1. InS [C2/m]: DFT (LDA) calculated smallest direct gap 1.319 eV; vs expt.: InS (β, orthorhombic): smallest direct gap 2.58 eV
2. AlScP2 [P3m1], at p = 4 GPa: HSEsol calculated smallest direct gap 2.597 eV
3. TiSiC2 [P63mc], (11-20) in-plane biaxial strain of -0.8%: SCAN calculated smallest direct gap 1.458 eV
4. AgNO2 [Imm2], +1.2% strain applied along the [100] axis: HSE06@PBE calculated smallest direct gap 3.333 eV
5. In5Ga3Te8 [C2], +1.6% biaxial strain in the (100) plane: HSE06@PBE calculated smallest direct gap 0.874 eV
6. MgB2C2 [Pnnm]: DFT-r2SCAN calculated smallest direct gap 2.098 eV
7. AlN [F-43m], (111) in-plane biaxial strain of +1.5%: HSE06@PBE calculated smallest direct gap 5.150 eV; vs expt.: AlN (F-43m): smallest direct gap 5.93 eV (film, spectroscopic ellipsometry)
8. InGa3Al2N6 [Cm], +2% uniaxial strain along [010], other dimensions held: DFT-PBE calculated smallest direct gap 1.625 eV
9. wurtzite CdTe: DFT-PBEsol calculated smallest direct gap 0.508 eV; vs expt.: CdTe (P63mc): band gap 1.47 eV (film, UV-Vis absorption)
10. GeSi3O8 [P2/m], +2% biaxial strain in the (010) plane, other dimensions held: HSE03 calculated smallest direct gap 5.162 eV
11. matlockite (PbFCl) [P4/nmm]: DFT-HSE06 calculated smallest direct gap 4.644 eV; vs expt.: band gap 5.2 eV (single crystal, reflection spectroscopy)
12. LuTeF [R-3m]: HSE06@PBE calculated smallest direct gap 1.579 eV